Crystal  Symmetry  System  Theory  Remark  Result  experiment
AlIn3O6  R3  (10-10) biaxial strain, ε = -3%  GLLB-SC  -  computed smallest valence-to-conduction band gap at the same k-point 3.738 eV  -
TaMo7  C2/m  -  EAM (force field)  -  lowest q = 0 optical phonon frequency ν_opt (minus sign if imaginary) 128.3 cm^-1  -
InNiZnZr2  Cmmm  -  PET-OMat-S (machine-learned potential)  without LO-TO splitting  highest Γ-point phonon frequency 246 cm^-1  -
Ag3Li  P6_3/mmc  -  revPBE  -  formation energy per atom -0.14 eV per atom  -
rutile vanadium dioxide  P4_2/mnm  AFM, alternating (101) planes  PBEsol  -  mass density 4.804 g/cc; average nearest-neighbor distance 1.897 angstrom  VO2 (C4 (rutile type), P42/mnm): density = 4.65 g/cm³
Al4P3Sb  Cm  +2.4% [010]/[001] shear strain  WC  -  computed smallest valence-to-conduction band gap at the same k-point 0.670 eV  -
As2GaIn  P3m1  (11-20) biaxial strain, ε = +0.75%  PBEsol  -  out-of-plane strain normal to (11-20) -0.543 %  -
BaIP  Cc  -  PBE  doubtful: the gap is so narrow that the bands may be inverted  conduction-band effective mass 0.18 m0  -
GaInO3  I4/mcm  under 2.5 GPa  PBEsol  -  computed electronic band gap 0.51 eV  GaInO3 (β-Ga2O3 type, C2/m) at ambient pressure: band gap = 3.3 eV (approximate)
MoS4W  P-6m2  ε_[11-20] = -2.4%, uniaxial  PBE+D3(BJ)  -  static k value 12.2  -
Cu2FeSnS4 (CFTS)  Fmm2  +3.38% [010]/[100] shear strain  r2SCAN  -  highest spin magnetic moment among all atomic sites 3.102 μ_B  -
Ge3N8Sn3  R3  (0001) biaxial strain, ε = -0.8%  PET-MAD-S 1.6 (machine-learned potential)  -  cell volume per atom 13.0 Å^3/atom  -
GeSi3O8  Immm  +6.75% shear strain between [010] and [100]  rigid-ion Morse (force field)  -  ΔE vs. the undeformed cell 21.84 meV atom⁻¹; τ_shear 12.16 GPa  -
wurtzite indium antimonide  -  +1.5% strain along the [1-100] axis, no transverse cell relaxation  r2SCAN  -  average nearest-neighbor distance 2.851 angstrom; minimum first-shell distance around In 2.851 angstrom; longest In–neighbour distance in the first coordination sphere 2.858 angstrom  -
HfTi4C2N3  R3m  -0.5% biaxial strain in the (0001) plane  PET-OMat-S (machine-learned potential)  -  ΔE vs. the undeformed cell 0.832 meV atom⁻¹; mean in-plane stress (negative in compression) -2.598 GPa  -
LiCo2F6  P42nm  -  PBE+U  -  magnetization M 0.11 Bohr magnetons per atom  -
Ni4HCl  P2/m  -  PBE  -  computed electronic band gap 0.00 eV  -
GeO6Si2  C222  ε_[001] = +2%, uniaxial  PBEsol  -  lattice parameter a 5.106 angstrom; b lattice parameter 8.959 angstrom; c-axis lattice parameter 5.782 angstrom; mass density 2.823 g/cc; average nearest-neighbor distance 1.632 angstrom; minimum first-shell distance around O 1.616 angstrom  -
GaGe2InTe5  P3m1  -  rVV10  -  cell volume per atom 29.7 Å^3/atom  -
cubic perovskite strontium zirconate  -  -  PBE  -  cell volume per atom 14.6 Å^3/atom  SrZrO3 (Pnma): volume = 13.79 Å³/atom (diffraction)
MgPd2Ti  P4/mmm  -  r2SCAN  -  ⟨vF⟩ 3.694 10⁵ m/s  -
Ge3Si5  Amm2  -2.4% strain along the [010] axis, no transverse cell relaxation  Tersoff (force field)  -  lowest q = 0 optical phonon frequency ν_opt (minus sign if imaginary) 122.7 cm^-1  -
GeMgN4Pb2  C2  -  optB88-vdW  -  cell volume per atom 16.2 Å^3/atom  -
In2N8Sc5Y  R3m  -  PBE  -  computed smallest valence-to-conduction band gap at the same k-point 1.324 eV  -
Hf2O8TiZr  Pm  (010) biaxial strain, ε = +3%  PBEsol  -  cell volume per atom 11.5 Å^3/atom  -
MgGeN2  R3m  +1% biaxial strain in the (0001) plane  PET-OMAD-S (machine-learned potential)  -  cell volume per atom 12.2 Å^3/atom  -
AlCu  R-3m  -  PBE  -  density of states N(E) averaged over approximately EF ± 0.2 eV 0.310 states/eV per atom; ⟨vF⟩ 9.495 10⁵ m/s  -
GaP2Sc  R-3m  -  optB88-vdW  -  cell volume per atom 18.3 Å^3/atom  -
CdSeTeZn  P3m1  (0001) biaxial strain, ε = -1%  PBE  -  lowest q = 0 optical phonon frequency ν_opt (minus sign if imaginary) -31.18 cm^-1  -
MoO6W  P2_1  -  PBE  doubtful: it includes the strain energy of another functional's geometry  formation energy per atom -2.05 eV per atom  -
AlGaO6Y2  R3  -  MACE-MPA-0 (machine-learned potential)  -  cell volume per atom 11.0 Å^3/atom  -
H6Mg2Os  Fm-3m  -  HSE06@PBE  -  computed electronic band gap 4.58 eV  -